[HSE06] GeBi2Te4 [R-3m, no. 166], hafnium dopant on a bismuth site, 1 in every 8 substituted: calculated largest E_g near the Fermi energy = 1.142 eV, calculated HOMO-LUMO energy gap ΔE_HL = 0.000 eV; vs expt.: undoped GeBi2Te4 (R-3m): band gap 0.2 eV (0 K)
[HSE12] Be3ZnSe4 [P-43m, no. 215]: calculated largest E_g near the Fermi energy = 3.833 eV, calculated HOMO-LUMO energy gap ΔE_HL = 3.833 eV
[HISS] Cs2AgF5 [P4/mmm, no. 123]: calculated largest E_g near the Fermi energy = 3.768 eV, calculated HOMO-LUMO energy gap ΔE_HL = 2.397 eV
[HSE06] orthorhombic perovskite LaGaO3, mercury dopant on a gallium site, 1 in every 8 substituted: calculated largest E_g near the Fermi energy = 2.943 eV, calculated HOMO-LUMO energy gap ΔE_HL = 1.198 eV, total magnetic moment per cell = 1 μB, maximum local spin moment = 0.265 μB; vs expt.: undoped LaGaO3 (Pnma): band gap 4.4 eV
[r2SCAN+D3(BJ)-ATM] WMo3S7Te [Pm, no. 6], niobium dopant on a molybdenum site (site 2 of 3), 1 in every 12 substituted: calculated largest E_g near the Fermi energy = 0.324 eV, calculated HOMO-LUMO energy gap ΔE_HL = 0.000 eV
[HSE06] orthorhombic Cu2ZnSiS4, cadmium dopant on a copper site, 1 in every 8 substituted: calculated largest E_g near the Fermi energy = 2.253 eV, calculated HOMO-LUMO energy gap ΔE_HL = 0.000 eV; vs expt.: undoped Cu2ZnSiS4 (wurtz-stannite, Pmn21): band gap 2.97 eV (300 K, indirect)
[HSE06] Nb2O5 [P-1, no. 2], ruthenium dopant on a niobium site, 1 in every 8 substituted: calculated largest E_g near the Fermi energy = 2.324 eV, calculated HOMO-LUMO energy gap ΔE_HL = 2.324 eV, total magnetic moment per cell = 3 μB, maximum local spin moment = 1.464 μB; vs expt.: undoped Nb2O5 (phase not stated): band gap 3.4 eV (approximate)
[optB88-vdW] ScTaO4 [P2/m, no. 10], neutral scandium vacancy, 24-atom host supercell: calculated largest E_g near the Fermi energy = 3.142 eV, calculated HOMO-LUMO energy gap ΔE_HL = 0.000 eV
[HSE06] Cd5SSeTe3 [Cm, no. 8]: calculated largest E_g near the Fermi energy = 1.000 eV, calculated HOMO-LUMO energy gap ΔE_HL = 1.000 eV
[HSE06] Ag2CO3 [P21/m, no. 11], bismuth dopant on a silver site, 1 in every 12 substituted: calculated largest E_g near the Fermi energy = 1.683 eV, calculated HOMO-LUMO energy gap ΔE_HL = 1.683 eV; vs expt.: undoped Ag2CO3 (monoclinic, P21/m): band gap 2.5 eV
[HSE06] Y2LuScO6 [P-6m2, no. 187], neutral oxygen vacancy (next to 3 Sc), 30-atom host supercell: calculated largest E_g near the Fermi energy = 2.332 eV, calculated HOMO-LUMO energy gap ΔE_HL = 1.716 eV
[DD-PBE0] RbTlC2O6 [R-3, no. 148]: calculated largest E_g near the Fermi energy = 5.054 eV, calculated HOMO-LUMO energy gap ΔE_HL = 5.054 eV
[HSE06] Rb2BaSn2Se4 [C2/m, no. 12]: calculated largest E_g near the Fermi energy = 1.177 eV, calculated HOMO-LUMO energy gap ΔE_HL = 1.177 eV
[r²SCAN] hawleyite (CdS), iron dopant on a cadmium site, 1 in every 16 substituted: calculated largest E_g near the Fermi energy = 1.332 eV, calculated HOMO-LUMO energy gap ΔE_HL = 0.000 eV; vs expt.: undoped CdS (sphalerite, F-43m): band gap 2.42 eV (298 K)
[HSE06] triclinic CaGe2O5, tungsten dopant on a calcium site, 1 in every 4 substituted (remark: doubtful: the moment doesn't fit the electron count, so bands are partly filled on this k-mesh): calculated largest E_g near the Fermi energy = 2.184 eV, calculated HOMO-LUMO energy gap ΔE_HL = 0.000 eV, total magnetic moment per cell = 3.25 μB, maximum local spin moment = 1.633 μB
[r²SCAN] CdHg3Zn4S8 [P3m1], neutral Hg vacancy (site 1 of 3), 48-atom cell: calculated largest E_g near the Fermi energy = 0.883 eV, calculated HOMO-LUMO energy gap ΔE_HL = 0.000 eV